| crystal | symmetry | system | method | remark | result | lab value |
|---|---|---|---|---|---|---|
| ZrIr2Si | Cmcm | -2.25% biaxial strain in the (010) plane | vdW-DF-cx | - | D(E) averaged from about 0.2 eV below to about 0.2 eV above E$_{F}$ 0.562 states/eV per atom | - |
| Pt5CuP | P4/mmm | -1.5% biaxial strain in the (001) plane | DFT-PBEsol | - | D(E) averaged from about 0.2 eV below to about 0.2 eV above E$_{F}$ 0.715 states/eV per atom; total energy per atom referenced to zero strain 7.239 meV per atom; mean in-plane normal stress in the tension-positive convention -5.596 GPa | - |
| rhombohedral Pd$_{3}$Cu$_{2}$In$_{2}$ | R-3m, No. 166 | (0001) biaxial strain, ε = +1% | DFT-PBEsol | - | D(E) averaged from about 0.2 eV below to about 0.2 eV above E$_{F}$ 0.364 states/eV per atom; total energy per atom referenced to zero strain 2.815 meV per atom; mean in-plane normal stress in the tension-positive convention 2.877 GPa | - |
| La4RhAg3 | Pmm2 | -1.5% biaxial strain in the (100) plane | DFT-HSE06 | - | D(E) averaged from about 0.2 eV below to about 0.2 eV above E$_{F}$ 0.654 states/eV per atom; total energy per atom referenced to zero strain 2.412 meV per atom; mean in-plane normal stress in the tension-positive convention -0.946 GPa | - |
| tetragonal RuCu$_{2}$O$_{5}$ | I4mm, No. 107 | (001) biaxial strain, ε = -2.4% | rev-vdW-DF2 | - | D(E) averaged from about 0.2 eV below to about 0.2 eV above E$_{F}$ 0.219 states/eV per atom; total energy per atom referenced to zero strain 13.39 meV per atom; mean in-plane normal stress in the tension-positive convention -5.408 GPa | - |
| hexagonal UAu$_{2}$ | P6/mmm, No. 191 | - | DFT (LDA) | not the ground state | D(E) averaged from about 0.2 eV below to about 0.2 eV above E$_{F}$ 1.729 states/eV per atom; average electron speed at the Fermi level 1.743 10⁵ m/s; spin polarization ratio near the Fermi energy 73.28 %; maximum local spin moment 1.717 Bohr magnetons | ordered moment = 1 μB (for U, 2 K, magnetometry and neutron diffraction) |
| orthorhombic NpPt | Cmcm, No. 63 | (001) biaxial strain, ε = +2% | DFT-HSE06 | - | D(E) averaged from about 0.2 eV below to about 0.2 eV above E$_{F}$ 0.529 states/eV per atom; spin polarization ratio near the Fermi energy 15.50 %; maximum local spin moment 3.805 Bohr magnetons; total energy per atom referenced to zero strain 3.609 meV per atom; mean in-plane normal stress in the tension-positive convention 1.348 GPa | - |
| monoclinic IrGe | P2$_{1}$/c, No. 14 | - | DFT-HSE06 | - | D(E) averaged from about 0.2 eV below to about 0.2 eV above E$_{F}$ 0.041 states/eV per atom | - |
| tetragonal RbPbTe$_{2}$ | I4/mcm, No. 140 | - | MS1 | - | D(E) averaged from about 0.2 eV below to about 0.2 eV above E$_{F}$ 0.371 states/eV per atom | - |
| cubic TiRuRhTl | F-43m, No. 216 | in the TiRuRhAl lattice | DFT-PBEsol | - | D(E) averaged from about 0.2 eV below to about 0.2 eV above E$_{F}$ 0.153 states/eV per atom; average electron speed at the Fermi level 3.882 10⁵ m/s; shear modulus (VRH average) 113.6 GPa; Young's modulus (Voigt–Reuss–Hill average) 309.3 GPa; elastic stiffness constant C$_{11}$ 471.3 GPa; elastic stiffness constant C$_{12}$ 320.3 GPa | - |
| MoNi3Cu4 | P-4m2 | on the lattice of CoNi3Cu4 | DFT-PBEsol | - | D(E) averaged from about 0.2 eV below to about 0.2 eV above E$_{F}$ 1.119 states/eV per atom | - |
| rhombohedral HfTa$_{2}$VC$_{3}$ | R3m, No. 160 | (0001) biaxial strain, ε = +1% | DFT-PBEsol | - | D(E) averaged from about 0.2 eV below to about 0.2 eV above E$_{F}$ 0.749 states/eV per atom; total energy per atom referenced to zero strain 2.676 meV per atom; mean in-plane normal stress in the tension-positive convention 3.810 GPa | - |
| monoclinic Y$_{2}$WMoSi$_{2}$C | Cm, No. 8 | uniaxial strain ∥ [001]: -1% | SCAN | - | D(E) averaged from about 0.2 eV below to about 0.2 eV above E$_{F}$ 0.242 states/eV per atom | - |
| cubic AgAuSn | F-43m, No. 216 | - | vdW-DF3-opt1 | - | D(E) averaged from about 0.2 eV below to about 0.2 eV above E$_{F}$ 0.373 states/eV per atom; average electron speed at the Fermi level 10.89 10⁵ m/s; shear modulus (VRH average) 5.36 GPa; Young's modulus (Voigt–Reuss–Hill average) 15.75 GPa; elastic stiffness constant C$_{11}$ 90.31 GPa; elastic stiffness constant C$_{12}$ 83.76 GPa | - |
| NbAu6Ag | C2/m | -1.2% uniaxial strain along [001] | WC | - | D(E) averaged from about 0.2 eV below to about 0.2 eV above E$_{F}$ 0.458 states/eV per atom | - |
| cubic CuGe | P2$_{1}$3, No. 198 | - | DFT-PBEsol | - | D(E) averaged from about 0.2 eV below to about 0.2 eV above E$_{F}$ 0.350 states/eV per atom | - |
| monoclinic Ga$_{4}$N$_{2}$PSb | Cm, No. 8 | - | rev-vdW-DF2 | - | D(E) averaged from about 0.2 eV below to about 0.2 eV above E$_{F}$ 0.222 states/eV per atom | - |
| cubic CeS (cerium monosulfide) | Fm-3m, No. 225 | - | r2SCAN+SOC | - | D(E) averaged from about 0.2 eV below to about 0.2 eV above E$_{F}$ 2.340 states/eV per atom | - |
| MoNi7 | Fm-3m | - | DFT-PBEsol | - | D(E) averaged from about 0.2 eV below to about 0.2 eV above E$_{F}$ 1.294 states/eV per atom; spin polarization ratio near the Fermi energy -25.78 %; maximum local spin moment 0.661 Bohr magnetons | - |
| orthorhombic Nb$_{5}$Ir | Cmmm, No. 65 | at 8 gigapascals | DFT (LDA) | - | D(E) averaged from about 0.2 eV below to about 0.2 eV above E$_{F}$ 0.586 states/eV per atom | - |
| monoclinic ZrTi$_{2}$Se$_{6}$ | C2/m, No. 12 | (001) biaxial strain, ε = +1% | rev-vdW-DF2 | - | D(E) averaged from about 0.2 eV below to about 0.2 eV above E$_{F}$ 0.232 states/eV per atom; total energy per atom referenced to zero strain 0.779 meV per atom; mean in-plane normal stress in the tension-positive convention 0.574 GPa | - |
| trigonal SnCdS$_{2}$ | P-3m1, No. 164 | in the SnHgS$_{2}$ lattice | DFT-PBEsol | - | D(E) averaged from about 0.2 eV below to about 0.2 eV above E$_{F}$ 0.197 states/eV per atom; average electron speed at the Fermi level 4.216 10⁵ m/s; shear modulus (VRH average) 7.11 GPa; Young's modulus (Voigt–Reuss–Hill average) 18.99 GPa; elastic stiffness constant C$_{11}$ 74.73 GPa; elastic stiffness constant C$_{12}$ 26.93 GPa | - |
| WCu7 | Fm-3m | - | DFT-r2SCAN | - | D(E) averaged from about 0.2 eV below to about 0.2 eV above E$_{F}$ 0.959 states/eV per atom; shear modulus (VRH average) 57.36 GPa; Young's modulus (Voigt–Reuss–Hill average) 155.3 GPa; elastic stiffness constant C$_{11}$ 216.5 GPa; elastic stiffness constant C$_{12}$ 156.9 GPa; elastic stiffness constant C$_{44}$ 88.78 GPa | - |
| fluorite americium(IV) oxide | - | - | PBEsol+SOC | doubtful | D(E) averaged from about 0.2 eV below to about 0.2 eV above E$_{F}$ 1.065 states/eV per atom | - |